Relaxed structures from a DFT study of Zn on Bi's site in SrBi2Ta2O9 (Cmc21)

They can include metastable forms and reference structures, such as a clean host or a free molecule. Learned potentials proposed many of the starting structures, and made any amorphous part.

A periodic cell (Bi15O72Sr8Ta16Zn, charge +2, net moment 1 μB), relaxed in DD-RSH-CAM with forces of up to 0.14 eV/Å left:
112
Lattice="0 0 -11.1166 0 11.1055 -5.5583 12.5713 -2.7764 0" pbc="T T T"
O 1.709 8.326 -15.461
O 10.548 8.337 -15.506
O 6.181 8.499 -15.169
O 8.704 4.583 -14.227
O 3.922 7.144 -14.192
O 0.005 6.711 -14.07
Ta 10.517 4.168 -14.022
Ta 2.064 6.944 -14.026
Sr 0.013 9.733 -14.02
Bi 5.114 9.546 -13.49
Bi 7.635 6.736 -13.358
O 10.506 2.72 -12.717
O 1.746 2.755 -12.659
O 2.087 5.5 -12.713
O 10.866 5.52 -12.675
O 1.72 8.302 -12.678
O 10.501 8.292 -12.726
O 6.342 5.279 -12.546
O 6.311 8.19 -12.334
O 4.704 2.752 -11.665
O 8.662 6.575 -11.418
O 8.638 1.002 -11.31
O 4.035 3.784 -11.3
Sr 12.551 4.2 -11.263
O 0.045 4.423 -11.298
O 12.539 7.151 -11.345
O 3.909 9.341 -11.286
Sr 0.001 1.335 -11.235
Ta 10.43 1.36 -11.242
Ta 1.891 4.169 -11.247
Ta 10.536 6.942 -11.243
Ta 2.094 9.698 -11.244
Bi 7.514 -1.151 -10.623
Bi 4.991 7.218 -10.624
Bi 7.604 4.368 -10.497
Zn 5.209 1.539 -10.058
O 10.508 2.804 -9.956
O 2.019 -0.009 -9.932
O 10.919 0.029 -9.907
O 1.69 2.786 -9.907
O 2.143 5.553 -9.95
O 10.895 5.584 -9.902
O 1.665 8.328 -9.909
O 10.467 8.371 -9.923
O 6.361 5.782 -9.577
O 6.223 8.56 -9.581
O 6.285 0.074 -9.463
O 6.378 3.01 -9.399
O 8.687 -1.037 -8.625
O 3.909 1.687 -8.627
O 8.709 4.57 -8.638
O 0.009 6.674 -8.584
O 3.901 7.333 -8.621
Ta 10.517 -1.384 -8.479
O 0.012 1.173 -8.532
Ta 2.088 1.382 -8.476
Ta 10.561 4.162 -8.469
Ta 2.076 6.946 -8.47
Sr 0.029 9.727 -8.474
Sr -0.001 4.142 -8.42
Bi 5.135 3.98 -7.876
Bi 7.552 6.812 -7.883
Bi 5.011 9.612 -7.88
Bi 7.596 1.212 -7.815
O 2.064 -0.046 -7.152
O 10.504 2.737 -7.171
O 2.083 5.506 -7.157
O 10.463 8.283 -7.158
O 10.875 -0.038 -7.122
O 1.749 2.739 -7.113
O 10.914 5.508 -7.124
O 1.681 8.275 -7.124
O 6.383 -0.211 -6.785
O 6.411 5.388 -6.85
O 6.212 8.192 -6.837
O 6.284 2.61 -6.722
O 8.681 1.016 -5.821
O 12.566 1.58 -5.795
O 8.682 6.486 -5.791
O 3.898 9.31 -5.834
O 0.004 9.918 -5.799
Sr 0.019 1.369 -5.714
Ta 10.526 1.359 -5.685
Ta 2.092 4.136 -5.687
Sr 0.022 6.898 -5.677
Ta 10.523 6.901 -5.683
Ta 2.047 9.706 -5.698
O 3.924 3.807 -5.641
Bi 7.525 -1.252 -5.215
Bi 4.944 7.265 -5.214
Bi 7.632 4.405 -5.15
Bi 5.033 1.634 -5.047
O 1.974 0.01 -4.367
O 10.537 2.789 -4.378
O 1.996 5.549 -4.368
O 10.891 0.01 -4.337
O 1.655 2.771 -4.331
O 10.932 5.558 -4.346
O 6.423 0.18 -4.062
O 6.248 5.67 -4.118
O 6.203 3.013 -3.899
O 3.897 1.654 -3.099
Sr 12.569 1.404 -2.959
O 12.529 -1.608 -2.929
Ta 10.563 -1.388 -2.889
O 8.688 -0.868 -2.944
Ta 2.098 1.396 -2.92
Bi 5.017 4.474 -2.852
Bi 7.672 0.941 -2.461
O 2.054 -0.05 -1.605
O 10.911 -0.004 -1.532
O 6.337 -0.121 -1.276

A periodic cell (Bi15O72Sr8Ta16Zn, charge +1), relaxed in DD-RSH-CAM with forces of up to 0.13 eV/Å left:
112
Lattice="0 0 -11.1166 0 11.1055 -5.5583 12.5713 -2.7764 0" pbc="T T T"
O 1.651 8.329 -15.455
O 10.535 8.361 -15.535
O 6.291 8.53 -15.115
O 3.893 7.325 -14.17
O 8.675 4.506 -14.093
O 0.011 6.698 -14.067
Ta 10.517 4.18 -14
Ta 2.055 6.936 -14.022
Sr 0.018 9.748 -14.02
Bi 4.974 3.978 -13.303
Bi 7.531 6.736 -13.35
Bi 4.961 9.522 -13.316
O 1.662 2.741 -12.67
O 10.528 2.721 -12.737
O 2.122 5.489 -12.715
O 10.897 5.523 -12.663
O 1.693 8.289 -12.677
O 10.471 8.27 -12.749
O 6.29 5.426 -12.255
O 6.182 8.127 -12.319
O 6.17 2.642 -12.209
O 8.69 1.023 -11.396
O 3.903 9.341 -11.399
O 0.028 9.97 -11.368
O 3.883 3.653 -11.298
O 0.02 4.402 -11.326
O 8.679 6.593 -11.322
Sr 0.011 6.925 -11.251
Ta 2.046 9.719 -11.256
Sr 12.561 -1.425 -11.234
Ta 10.514 1.371 -11.243
Ta 2.054 4.132 -11.232
Ta 10.506 6.936 -11.244
O 6.104 0.132 -10.856
Bi 7.687 -1.425 -10.661
Bi 5.065 7.069 -10.677
Zn 5.101 2.046 -10.528
Bi 7.589 4.329 -10.539
O 10.502 2.82 -9.962
O 10.551 8.368 -9.959
O 1.948 -0.01 -9.947
O 10.9 0.028 -9.902
O 1.631 2.783 -9.892
O 2.111 5.57 -9.931
O 10.93 5.583 -9.903
O 1.694 8.351 -9.905
O 6.208 8.46 -9.558
O 6.324 5.705 -9.512
O 6.385 3.009 -9.36
O 3.936 1.643 -8.886
O 8.645 -1.076 -8.761
O 8.706 4.581 -8.592
O 0.015 6.683 -8.574
O 12.531 -1.599 -8.503
Ta 10.527 -1.389 -8.471
Ta 2.158 1.393 -8.533
Ta 10.534 4.174 -8.475
Ta 2.038 6.936 -8.461
Sr 12.567 6.962 -8.473
O 3.888 7.383 -8.502
Sr 0.012 4.137 -8.449
Bi 5.164 4.021 -7.867
Bi 4.858 9.338 -7.867
Bi 7.573 6.778 -7.835
Bi 7.581 1.293 -7.659
O 2.124 -0.041 -7.199
O 10.511 2.734 -7.191
O 2.062 5.51 -7.154
O 10.527 8.274 -7.186
O 10.783 -0.041 -7.12
O 1.8 2.734 -7.142
O 10.9 5.503 -7.113
O 1.621 8.283 -7.129
O 6.303 -0.144 -6.854
O 6.387 5.395 -6.775
O 6.232 8.177 -6.781
O 6.304 2.667 -6.653
O 3.831 9.223 -5.854
O 8.641 1.148 -5.824
O 12.536 1.558 -5.821
O 8.67 6.63 -5.815
O 12.556 7.143 -5.804
Sr 0.017 1.394 -5.722
Ta 10.546 1.394 -5.675
O 3.933 3.813 -5.675
Ta 2.127 4.126 -5.688
Sr 0.006 6.895 -5.672
Ta 10.524 6.907 -5.689
Ta 2.02 9.677 -5.69
Bi 5.009 1.613 -4.953
Bi 7.531 4.351 -4.993
Bi 5.034 7.139 -5.021
Bi 7.505 -1.192 -4.918
O 2.081 0.031 -4.391
O 1.656 2.789 -4.354
O 10.548 2.821 -4.391
O 2.012 5.568 -4.382
O 10.844 0.027 -4.341
O 10.888 5.568 -4.33
O 6.324 0.189 -3.888
O 6.239 2.96 -3.879
O 6.345 5.739 -3.949
O 8.661 -1.102 -3.02
O 0.005 1.161 -3.007
O 3.871 1.806 -3.031
Ta 10.512 -1.384 -2.902
Ta 2.038 1.395 -2.899
Sr 0.006 4.171 -2.902
Bi 7.494 1.368 -2.171
O 2.057 -0.058 -1.619
O 10.902 -0.045 -1.557
O 6.209 -0.061 -1.147

A periodic cell (Bi15O72Sr8Ta16Zn, charge -1), relaxed in DD-RSH-CAM with forces of up to 0.20 eV/Å left:
112
Lattice="0 0 -11.1166 0 11.1055 -5.5583 12.5713 -2.7764 0" pbc="T T T"
O 10.492 8.379 -15.491
O 1.653 8.364 -15.429
O 6.213 8.473 -15.104
O 12.541 3.941 -14.111
O 8.666 4.559 -14.12
O 3.867 7.303 -14.129
Ta 10.491 4.191 -14
Ta 2.038 6.96 -14.009
Sr 12.568 6.984 -13.995
Bi 7.52 6.707 -13.411
Bi 5.024 9.529 -13.416
Bi 4.985 3.936 -13.303
O 10.506 2.744 -12.704
O 1.975 5.543 -12.692
O 1.649 8.313 -12.653
O 10.522 8.287 -12.708
O 1.677 2.767 -12.639
O 10.883 5.524 -12.637
O 6.193 2.527 -12.35
O 6.333 5.357 -12.321
O 6.197 8.132 -12.336
O 3.883 3.951 -11.38
O 8.673 6.602 -11.352
O 3.867 9.364 -11.371
O 8.629 1.069 -11.299
O 12.544 1.605 -11.276
O 12.553 7.176 -11.302
Sr 12.56 -1.368 -11.2
Ta 10.461 1.394 -11.214
Sr 12.564 4.145 -11.217
Ta 2.06 4.171 -11.214
Ta 10.507 6.94 -11.219
Ta 2.044 9.717 -11.229
Zn 5.912 1.537 -10.734
Bi 7.553 -1.245 -10.582
Bi 7.604 4.406 -10.567
Bi 5.022 7.146 -10.624
O 2.062 0.034 -9.888
O 10.849 0.049 -9.86
O 1.713 2.808 -9.856
O 10.48 2.843 -9.923
O 2.02 5.598 -9.901
O 10.891 5.594 -9.865
O 1.656 8.357 -9.872
O 10.514 8.382 -9.926
O 6.352 5.762 -9.566
O 6.358 0.113 -9.53
O 6.395 2.978 -9.472
O 6.185 8.53 -9.548
O 8.666 -1.059 -8.568
O 8.692 4.618 -8.563
O 3.871 7.335 -8.554
O 12.535 -1.594 -8.55
O 12.544 3.935 -8.519
Ta 10.52 -1.372 -8.436
Ta 2.116 1.426 -8.443
Sr 12.56 1.402 -8.443
O 3.894 1.806 -8.36
Ta 10.519 4.189 -8.43
Ta 2.052 6.97 -8.432
Sr 12.565 6.978 -8.437
Bi 5.047 3.819 -7.968
Bi 7.55 1.145 -7.834
Bi 7.526 6.731 -7.812
Bi 5.01 9.534 -7.79
O 10.495 8.286 -7.157
O 2.003 -0.02 -7.129
O 10.87 -0.026 -7.08
O 10.471 2.74 -7.147
O 1.614 2.765 -7.087
O 2.038 5.53 -7.128
O 10.906 5.527 -7.074
O 1.641 8.314 -7.089
O 6.333 -0.206 -6.762
O 6.239 2.567 -6.756
O 6.342 5.348 -6.777
O 6.193 8.143 -6.744
O 8.668 0.989 -5.772
O 3.859 3.74 -5.77
O 8.675 6.578 -5.791
O 3.863 9.318 -5.799
Sr 12.564 -1.397 -5.667
Ta 10.495 1.386 -5.651
O 12.534 1.638 -5.741
Ta 2.056 4.144 -5.672
Ta 10.5 6.942 -5.659
O 12.563 7.204 -5.738
Ta 2.049 9.732 -5.654
Sr 12.567 4.152 -5.649
Bi 7.519 -1.214 -5.053
Bi 4.995 1.611 -5.09
Bi 7.492 4.341 -5.087
Bi 5.011 7.101 -5.069
O 10.469 2.827 -4.364
O 2.04 5.583 -4.355
O 2.021 0.032 -4.344
O 10.886 0.039 -4.297
O 1.635 2.805 -4.307
O 10.883 5.597 -4.304
O 6.333 0.179 -3.989
O 6.23 2.922 -4.003
O 6.327 5.723 -4.006
O 8.661 -1.022 -3.032
O 3.864 1.766 -3.036
O 12.549 -1.599 -2.939
Ta 10.495 -1.367 -2.879
Ta 2.047 1.415 -2.881
Sr 12.555 1.415 -2.867
Bi 7.518 1.178 -2.363
O 2.045 -0.025 -1.574
O 10.841 -0.023 -1.515
O 6.36 -0.166 -1.195
